First-principles data

## Ni$_{5}$Cu$_{6}$ in C2/m
MACE-MPA-0 (machine-learned potential) results
volume: 11.5 Å³ per atom

## NbNiAl$_{2}$ in P4/mmm
PET-OMat-S (machine-learned potential) results
volume: 14.4 Å³ per atom

## In$_{6}$PSb$_{5}$ in C2/m
r²SCAN results
volume: 27.0 Å³ per atom

## Ca4AuSnN2 in Amm2
r²SCAN results
volume: 21.0 Å³ per atom

## CaYLuO$_{4}$ in Cmc2$_{1}$
MACE-MPA-0 (machine-learned potential) results
volume: 13.9 Å³ per atom

## Hf$_{2}$Zr$_{3}$TiIn$_{2}$ in Fmmm
PET-OMat-S (machine-learned potential) results
volume: 21.5 Å³ per atom

## TaVB$_{3}$ in Cmcm
PBEsol results
volume: 9.0 Å³ per atom

## Na4In4AsP3 in P1
r²SCAN results
volume: 25.6 Å³ per atom

## InAlTe$_{3}$ in P2$_{1}$/c
r²SCAN results
volume: 35.0 Å³ per atom

## Hf$_{4}$Ta$_{4}$GaSi$_{3}$ in P2
PBEsol results
volume: 17.1 Å³ per atom

## Sc$_{4}$ZnSeS$_{2}$ in P2/m
PBEsol results
volume: 18.3 Å³ per atom

## Ba2AlSnAs in P21/m
vdW-DF results
volume: 38.2 Å³ per atom

## Cd3Hg2Te5 in Imm2
PBEsol results
volume: 34.3 Å³ per atom

## Y$_{2}$NBi in P4/nmm
r²SCAN results
volume: 23.4 Å³ per atom

## Sr2Ta2O7 in C2/m
MACE-MPA-0 (machine-learned potential) results
volume: 18.3 Å³ per atom
observed: Sr2Ta2O7 (Cmc21): volume = 13.84 Å³/atom (diffraction)

## SrZrSe$_{3}$ in Pnma
SevenNet-l3i5 (machine-learned potential) results
volume: 26.6 Å³ per atom

## Mg6Sn2O in P-3m1
PBEsol results
volume: 19.0 Å³ per atom

## BaCaZn2Sn2 in Cm
PBEsol results
volume: 26.3 Å³ per atom

## L21 YPd$_{2}$Sn
PBEsol results
volume: 18.7 Å³ per atom
observed: volume = 18.96 Å³/atom (diffraction)

## NbMoC$_{2}$ in P$\bar{6}$2m
r²SCAN results
volume: 10.9 Å³ per atom

## RbKCa$_{2}$Sb$_{2}$ in P4mm
r²SCAN results
volume: 40.3 Å³ per atom

## In$_{4}$GaAs$_{2}$Sb$_{3}$ in Imm2
PET-OMat-S (machine-learned potential) results
volume: 32.4 Å³ per atom

## Y$_{2}$N in I4$_{1}$/amd
SevenNet-0 (machine-learned potential) results
volume: 20.8 Å³ per atom

## Sr4SSe3 in P2/c
PET-OMat-S (machine-learned potential) results
volume: 30.4 Å³ per atom

## Y4Ag2InGa in R-3m
r²SCAN results
volume: 24.4 Å³ per atom

## Mg4CuO5 in I4/mmm
r²SCAN results
volume: 9.3 Å³ per atom

## ZrPd$_{2}$Si$_{2}$ in I4/mmm
r²SCAN results
volume: 15.8 Å³ per atom

## WMoS$_{3}$Se in Pm
MACE-MPA-0+D3(BJ) (machine-learned potential) results
volume: 18.4 Å³ per atom

## Ag2SiO3 in Pmmn
PBEsol results
volume: 12.6 Å³ per atom
observed: Ag2SiO3 (P212121): volume = 13.35 Å³/atom (diffraction)

## HfMoN$_{2}$ in Pnma
PET-OMAD-S (machine-learned potential) results
volume: 10.6 Å³ per atom

## GaAlS$_{2}$Se in Cmc2$_{1}$
rev-vdW-DF2 results
volume: 21.3 Å³ per atom

## WCo in P$\bar{1}$
r²SCAN results
volume: 12.8 Å³ per atom